DFT results

Compound	Symmetry	System	lab value	Functional	Remark	Result
K2MnV4O13	I4mm, No. 107	-	-	PBE+U	-	volume 16.6 Å³ per atom
ordered SnS0.5Te0.5	-	two-dimensional structure, both in-plane lattice constants changed by +2%	-	LAK	-	energy relative to the unstrained cell 6.981 meV/atom; mean in-plane stress, positive in tension 1.060 N/m
HgAu2N	P4/mmm, No. 123	-	-	DFT (PBEsol)	-	lowest optical phonon at the zone centre (negative if imaginary) -82.38 cm⁻¹
Mo2ReS5Se	-	sheet, -2% uniaxial strain along a shortest lattice vector	-	DFT (PBEsol)	-	density of states within about 0.2 eV of the Fermi level 0.515 states/eV per atom; energy relative to the unstrained cell 4.545 meV/atom; uniaxial stress, positive in tension -2.180 N/m
La2YAlO6	P3m1, No. 156	-	-	DFT (PBE)	-	hole mass (harmonic mean over directions) 3.242 m_e
SnPbSi14	P-42m, No. 111	-	-	GFN1-xTB (tight binding)	-	bulk modulus 78 GPa
HT-LiCoO2	-	(11-20) plane strained biaxially by -1.5%	unstrained LiCoO2 (R-3m): volume 8.06 Å³/atom (diffraction)	BLYP	-	volume 8.4 Å³ per atom
SnC2O6	C222, No. 21	-	-	DFT (PBEsol)	-	volume 12.0 Å³ per atom
zinc-blende BP	F-43m	-	band gap 2.2 eV (powder, optical spectroscopy)	PBEsol0	-	calculated band gap 2.61 eV
B2NP	P3m1, No. 156	[1-100] axis strained uniaxially by -0.5%	-	MACE-MPA-0 (machine-learned potential)	without LO-TO splitting	highest zone-center phonon 732 cm⁻¹
Ca4P2O	I4/mmm, No. 139	-	-	WC	-	calculated smallest direct gap 1.390 eV
Ni3Ag3Sn2	Amm2, No. 38	-	-	PET-OMat-S (machine-learned potential)	-	volume 16.1 Å³ per atom